DFT results

Pt2AgIn (space group P4/mmm, no. 123) by DFT-r2SCAN → volume 16.9 Å3/atom
Ta2Rh2Cu2Ni3Pt3 (space group R3m, no. 160), m/n superlattice, m = 2, n = 2 by PET-OMat-S (machine-learned potential) → volume 14.2 Å3/atom
InBAl4P2Sb4 (space group Pmm2, no. 25), m/n superlattice, m = 2, n = 2 by DFT-r2SCAN → volume 25.2 Å3/atom
Hf2ZrScNb4 (space group Cmm2, no. 35), m/n superlattice, m = 1, n = 1 by DFT-r2SCAN → volume 20.4 Å3/atom
Sr2Ag4ZnGe3 (space group P-4m2, no. 115) by DFT-PBEsol → volume 21.0 Å3/atom
Sr2Ni4GaGe (space group P21/m, no. 11), m/n superlattice, m = 2, n = 2 by DFT-PBEsol → volume 18.8 Å3/atom
IrGe (space group Pnma, no. 62) by DFT-r2SCAN → volume 15.6 Å3/atom; vs observed: volume 15.37 Å³/atom (diffraction)
Cu2Ni2InSb (space group Imm2, no. 44), m/n superlattice, m = 1, n = 1 by DFT-PBEsol → volume 14.2 Å3/atom
HfTaTeSSe2 (space group Pm), 1 + 1 superlattice by rVV10 → volume 24.6 Å3/atom
Ti4Zn2ON (space group Amm2, no. 38), m/n superlattice, m = 1, n = 1 by SevenNet-0 (machine-learned potential) → volume 12.7 Å3/atom
Ti2C (space group Fd-3m, no. 227) by DFT-PBEsol → volume 13.0 Å3/atom
Mg2YSiGe (space group Cmmm, no. 65), m/n superlattice, m = 1, n = 1 by DFT-PBEsol → volume 20.1 Å3/atom
AuAlSn (space group P42/mmc, no. 131), m/n superlattice, m = 1, n = 1 by vdW-DF3-opt2 → volume 22.2 Å3/atom
Ti3Te (space group Cmcm, no. 63) by r²SCAN+SOC → volume 18.5 Å3/atom
LaCmBr3Cl3 (space group P-6, no. 174), m/n superlattice, m = 1, n = 1 by DFT-PBEsol → volume 26.9 Å3/atom
ZrTiSi2 (space group Pmn21, no. 31) by PET-MAD-S 1.6 (machine-learned potential) → volume 16.3 Å3/atom
Heusler MnCo2Si (space group Fm-3m, no. 225) by MACE-MPA-0 (machine-learned potential) → volume 11.0 Å3/atom; vs observed: volume 11.09 Å³/atom (diffraction)
CaLaCu2Si2Ge2 (space group Amm2, no. 38), m/n superlattice, m = 1, n = 1 by PET-OMat-S (machine-learned potential) → volume 19.2 Å3/atom
Mn2Al4GaGe (space group P-6m2, no. 187), m/n superlattice, m = 1, n = 1 by PET-OMat-S (machine-learned potential) → volume 14.9 Å3/atom
MoW (space group P4/mmm, no. 123), m/n superlattice, m = 3, n = 3 by OFR2 → volume 15.6 Å3/atom
Cu2SnBi (space group P-6m2, no. 187) by DFT-r2SCAN → volume 20.1 Å3/atom
CuAu-ordered AlGaN2, m/n superlattice, m = 1, n = 1 by DFT (LDA) → volume 10.7 Å3/atom
MnRuAs2P2 (space group P2, no. 3), m/n superlattice, m = 2, n = 2 by DFT-PBEsol → volume 14.8 Å3/atom
LaAuIn3 (space group I4mm, no. 107) by vdW-DF3-opt1 → volume 25.0 Å3/atom
TiCo2CuAl2 (space group Amm2) by PET-OMat-S (machine-learned potential) → volume 12.7 Å3/atom
TaMoVCrC2 (space group Pm, no. 6), m/n superlattice, m = 1, n = 1 by DFT-PBEsol → volume 11.5 Å3/atom
LiMgYAg (space group F-43m, no. 216), m/n superlattice, m = 1, n = 1 by PET-OMAD-S (machine-learned potential) → volume 21.3 Å3/atom
Ca4NiCo3 (space group Pmm2) by MACE-MPA-0 (machine-learned potential) → volume 22.7 Å3/atom
CaIrO3-type MgGeO3 by MACE-MPA-0 (machine-learned potential) → volume 9.4 Å3/atom; vs observed: MgGeO3 (C2/c): volume 10.88 Å³/atom (293 K, diffraction)
VCrGaC (space group P-3m1, no. 164) by DFT-r2SCAN → volume 11.4 Å3/atom
WFePt2 (space group P4/mmm, no. 123) by DFT-PBEsol → volume 14.3 Å3/atom
Pb3SnSe4 (space group Pmm2, no. 25) by PET-OMAD-S (machine-learned potential) → volume 28.0 Å3/atom